DFT results

GGA-PBEsol predicts that CaBi2 in Cmcm has a longitudinal sound speed c_l of 2.91 km/s, a shear-wave speed of 1.58 km/s and a Debye temp. of 168 K. As measured, it has a Debye temperature of 157 K (orthorhombic ZrSi2 type, single crystal, calorimetric, low-temperature specific heat in 500 Oe).
rVV10 predicts that rhombohedral B4C in R-3m has a longitudinal sound speed c_l of 13.8 km/s, a shear-wave speed of 8.58 km/s and a Debye temp. of 1438 K. Experimentally, it has a longitudinal speed of sound of 14.3 km/s, a transverse speed of sound of 8.87 km/s (ceramic, ultrasonic) and a Debye temperature of 1300 K (rhombohedral).
revPBE gives trirutile CoSb₂O₆ a longitudinal sound speed c_l of 6.53 km/s, a shear-wave speed of 3.62 km/s and a Debye temp. of 516 K.
r²SCAN predicts that β-brass (CuZn) in Pm3̄m, no. 221 has a longitudinal sound speed c_l of 4.69 km/s, a shear-wave speed of 2.16 km/s and a Debye temp. of 281 K. Experiment gives it a Debye temperature of 252 K (β' (CsCl type), Debye model fit to second-order Doppler shift, Mössbauer second-order Doppler shift).
r²SCAN gives PtHg₂ in P4/mmm, no. 123 a longitudinal sound speed c_l of 3.05 km/s, a shear-wave speed of 1.38 km/s and a Debye temp. of 161 K. Experiment gives it a Debye temperature of 167 K (tetragonal, from recoil-free fraction, two-phase HgPt + Hg2Pt sample, 199Hg Mössbauer spectroscopy).
optB88-vdW predicts that CaMn2O4 in Pbcm has a longitudinal sound speed c_l of 6.67 km/s, a shear-wave speed of 3.88 km/s and a Debye temp. of 573 K.
revTPSS gives hcp Re a longitudinal sound speed c_l of 5.58 km/s, a shear-wave speed of 3.03 km/s and a Debye temp. of 412 K. When Re (P63/mmc) is measured, the longitudinal speed of sound is 5.3 km/s (polycrystal), the transverse speed of sound is 2930 m/s, or 2.93 km/s (hcp) and the Debye temperature is 415 K (calorimetric, low-temperature specific heat).
rev-vdW-DF2 predicts that alunite (KAl₃(SO₄)₂(OH)₆) has a longitudinal sound speed c_l of 6.94 km/s, a shear-wave speed of 4.34 km/s and a Debye temp. of 663 K.